Computed values

Crystal; Symmetry; System; Functional; Remark; Result; measured
MgMnCoPt; F-43m; -; r2SCAN+rVV10; -; total magnetic moment per atom 1.27 Bohr magnetons per atom; -
ordered Cd0.875Hg0.125Se0.125Te0.875; Pmm2; -; Stillinger-Weber (force field); -; B0 44 GPa; -
BaTeWO6; P3; -; DFT-HSE06; doubtful; harmonic mean of the directional hole effective masses 4.815 m₀; -
CaBr2; R-3m; -; r2SCAN+rVV10; -; theoretical direct band gap 5.272 eV; -
BaCdO2; P3121; -; DFT-r2SCAN; -; E_form -2.02 eV/atom; -
Nb3Ga2; P4/mbm; -; DFT-r2SCAN; -; "theoretical density 8.299 g/cm3; mean distance to the closest neighbouring atom 2.575 Å; cell parameter a 6.912 Å; length of lattice vector c 3.503 Å; avg. 1NN shell distance (Nb site) 2.888 Å"; a = 6.922, c = 3.5 Å (diffraction)
CsCl-type LaSb; Pm-3m; -; DFT-r2SCAN; -; average volume per atom 31.3 A^3/atom; LaSb (Fm-3m): volume 33.93 Å³/atom (diffraction)
C4H5I3O3; P-1; at 6 GPa; rVV10; -; average volume per atom 12.5 A^3/atom; -
C18H8B2N4O4; P-1; at 1 GPa; HSEsol; -; theoretical direct band gap 1.457 eV; -
MnAlSi; Pnma; -; DFT-PBEsol; -; average volume per atom 11.9 A^3/atom; -
Pt5Ni3; P4/mmm; spins ferromagnetic; DFT-r2SCAN; -; total magnetic moment per atom 0.58 Bohr magnetons per atom; -
Sc3CoPt2; P4/mmm; -1.5% biaxial strain in the (001) plane; SCAN; doubtful; "spin polarisation of the electronic states near the Fermi level 23.88 %; largest atomic spin magnetic moment 1.403 Bohr magnetons"; -
KFeO3; Pm-3m; -; DFT-PBEsol; -; B0 132 GPa; -
CoPdAu2In; P3m1; -2% uniaxial strain along [0001]; DFT-HSE06; -; "average DOS within approximately ±0.4 eV of the Fermi level 0.356 states/eV per atom; largest atomic spin magnetic moment 2.151 Bohr magnetons; strain energy 3.913 meV atom⁻¹; longitudinal stress in uniaxial tension (+) or compression (−) -3.500 GPa"; -
SrLaZn2Si2; P-3m1; +1.5% biaxial strain in the (0001) plane; DFT-PBEsol; -; theoretical band-gap energy 0.00 eV; -
ZrNiSi3; P2/m; -; MACE-MPA-0 (machine-learned potential); -; E_form -0.62 eV/atom; -
A15 Nb; -; -; DFT-r2SCAN; -; average volume per atom 18.5 A^3/atom; Nb (Im-3m): volume 18.56 Å³/atom (diffraction)
Cu4Al; I4/m; -; DFT-PBEsol; -; average volume per atom 11.9 A^3/atom; -
Ti3NbCN2; Imm2; -; DFT-r2SCAN; -; average DOS within approximately ±0.2 eV of the Fermi level 0.554 states/eV per atom; -
RbBrF6; R-3m; -; SevenNet-l3i5 (machine-learned potential); -; "second-order elastic constant C11 25.34 GPa; second-order elastic constant C12 11.09 GPa; second-order elastic constant C13 7.81 GPa; second-order elastic constant C33 30.18 GPa; second-order elastic constant C44 -0.08 GPa"; -
BaYb2NiO5; Immm; +0.75% uniaxial strain along [001]; DFT-HSE06; -; average volume per atom 13.1 A^3/atom; unstrained BaYb2NiO5 (Immm): volume 13.11 Å³/atom (diffraction)
C14H12N2S4; P-1; at 4 GPa; DFT (LDA); -; theoretical direct band gap 0.696 eV; -
WCu5; Amm2; -; PET-OMat-S (machine-learned potential); -; B0 160 GPa; -
YAg2Pb2; I4/mmm; -; BLYP; doubtful: it relaxed to a cell whose proportions differ from the given one's by over 8%; E_form -0.04 eV/atom; -